Task: estimate the r²SCAN result for a (101)-oriented surface of PtZn4 (space group I4/m).
Answer: work function 4.2 eV

Task: estimate the r²SCAN result for KMgP7 (space group P2_12_12_1).
Answer: total magnetic moment per atom 0.0 μB/atom

Task: estimate the r²SCAN result for Mg2Ta2V2O9 (space group P-3c1).
Answer: calculated density 6.65 g cm⁻³, formation energy ΔEcp relative to the most competing phases 10 meV/atom and cohesive energy (E_coh) 6.49 eV atom⁻¹

Task: estimate the r²SCAN result for Pa4Ru7As6 (space group Im-3m).
Answer: heat of formation -0.8 eV atom⁻¹

Task: estimate the r²SCAN+U, with HSE06's ε∞ result for monoclinic FeNbO4 (space group P2/c).
Answer: ε(0) 29

Q: What does r²SCAN+rVV10 give for HgZn2Se3 (space group Imm2)?
A: The calculated density is 6.45 g cm⁻³, the formation energy ΔEcp relative to the most competing phases is 15 meV/atom and the cohesive energy (E_coh) is 2.66 eV atom⁻¹.

Task: estimate the r²SCAN result for Al4Rh2O9 (space group P-3c1) (temperature: 300).
Answer: highest principal lattice thermal conductivity (LTC) at 300 K from an r2SCAN phonon BTE calculation 25.71 W/mK, Tr(κL)/3 of the isotopically pure material at 300 K (BTE, r2SCAN functional) 25.49 W/mK, r2SCAN BTE 4ph share of heat-carrying phonon scattering at T = 300 K 1.7 %, mean free path above which phonons carry half of the heat at 300 K (Boltzmann transport, r²SCAN) 128.3 nm, κL along a at 300 K (BTE, r2SCAN) 25.71 W/mK and lattice contribution to the thermal conductivity along b at 300 K (Boltzmann transport, r2SCAN meta-GGA) 25.71 W/mK

Task: estimate the r²SCAN result for DyGa (space group Cmcm).
Answer: V/N 24 Å3/atom
As measured, DyGa (Cmcm) has a volume of 24.02 Å³/atom (diffraction).

Task: estimate the r²SCAN result for Ta3SiN4 (space group Pm-3m).
Answer: r.m.s. velocity on the Fermi surface 9.60 10⁵ m/s, unscreened plasma frequency along a 8.95 eV, ħω_p,b 8.95 eV and Drude plasma frequency for E ∥ c 8.95 eV

Task: estimate the r²SCAN result for a (203)-oriented surface of MgZnSi2N4 (space group P2_1) (remark: may be polar).
Answer: surface formation energy 2.3 J/m^2

Q: What does r²SCAN+U give for pyrite-type nickel(II) fluoride?
A: The B0 is 140 GPa.
Experimentally, NiF2 (P42/mnm) has a bulk modulus of 120.7 GPa (adiabatic).

Q: What does r²SCAN give for Ti6Si2B (space group P-62m)?
A: The charge-current spin polarization Pj (majority spin positive) is 0.00 %, the smallest principal plasma frequency is 1.86 eV, the max. eigenvalue of the ωp tensor is 4.47 eV, the bulk resistivity times mean free path, ρ0λ is 17.6 10⁻¹⁶ Ω m², the (ρλ)_min (best transport axis) is 8.0 10⁻¹⁶ Ω m² and the resistivity × electron MFP, worst axis is 44.0 10⁻¹⁶ Ω m².

Task: estimate the r²SCAN+D4 result for a (0001)-oriented surface of Y2Hg9Ge4F24 (space group P-3).
Answer: surface formation energy 0.2 J/m^2

Q: What does r²SCAN+rVV10 give for Cs4Te3SeS2 (space group P1)?
A: The heat of formation is -1.0 eV atom⁻¹.

Task: estimate the Boltzmann equation in PET-MAD, on a structure that the potential relaxed and DFT didn't result for In3AsS3 (space group Cm) (temperature: 300, grain: 50).
Answer: mean phonon thermal conductivity κph at 300 K from the Peierls-Boltzmann equation with a learned interatomic potential 4.14 W/mK, lattice thermal conductivity along the most conductive direction at 300 K from the Boltzmann transport equation with a machine-learned potential 5.84 W/mK, lattice contribution to the thermal conductivity at 300 K, minimized over direction (Boltzmann equation, ML interatomic potential) 2.18 W/mK, ratio of maximum to minimum directional lattice thermal conductivity at 300 K from the Boltzmann transport equation with a machine learning interatomic potential 2.68, directionally averaged lattice thermal conductivity κL of the isotopically pure crystal at 300 K from the phonon BTE with an ML potential 4.15 W/mK and phonon ⟨Γ/ω⟩ at 300 K (MLIP, BTE) 1.68 %

Q: What does r²SCAN+U give for TbCu3FeTi3O12 (space group R-3)?
A: The G is 121 GPa and the Young's modulus is 307 GPa.